{"compound": "orthorhombic TiRu2RhAl2", "space_group": "Cmmm, No. 65", "system": "under uniaxial strain of +1.2% in the [010] direction", "method": "r2SCAN", "average volume per atom [Å^3/atom]": 13.7}
{"compound": "cubic LiHfIrSn", "space_group": "F-43m, No. 216", "method": "LDA", "formation energy per atom [eV/atom]": -0.82}
{"compound": "trigonal SrMg2N2", "space_group": "P-3m1, No. 164", "system": "under uniaxial strain of +1.5% in the [1-100] direction", "method": "r2SCAN", "lattice constant a [Å]": 3.648, "lattice parameter c [Å]": 6.329, "calculated density [g/cc]": 3.773, "average nearest-neighbour interatomic distance [Å]": 2.279, "shortest N–neighbor distance in the first coordination shell [Å]": 2.165, "maximum first-shell N–neighbour separation r_max [Å]": 2.207, "measured": "unstrained SrMg2N2 (P-3m1): a = 3.622, c = 6.359 Å"}
{"compound": "hexagonal In2TeSe", "space_group": "P-6m2, No. 187", "method": "optPBE-vdW", "computed band gap E_g [eV]": 0.00}
{"compound": "monoclinic silicon diselenide", "space_group": "C2/c, No. 15", "method": "SevenNet-0+D3(BJ) (machine-learned potential)", "average volume per atom [Å^3/atom]": 26.6, "measured": "SiSe2 (Ibam): volume = 28.28 Å³/atom (diffraction)"}
{"compound": "orthorhombic Ti2MoAlN2", "space_group": "Imm2, No. 44", "system": "external pressure of 8 GPa", "method": "r2SCAN", "remark": "without LO-TO splitting", "highest optical phonon frequency at Γ [cm-1]": 701}
{"compound": "orthorhombic BeZn2O3", "space_group": "Cmc2_1, No. 36", "method": "LDA", "computed band gap E_g [eV]": 2.12}
{"compound": "Zn2HgSeTe2", "space_group": "Cm", "method": "HSE12s", "computed band gap E_g [eV]": 1.20}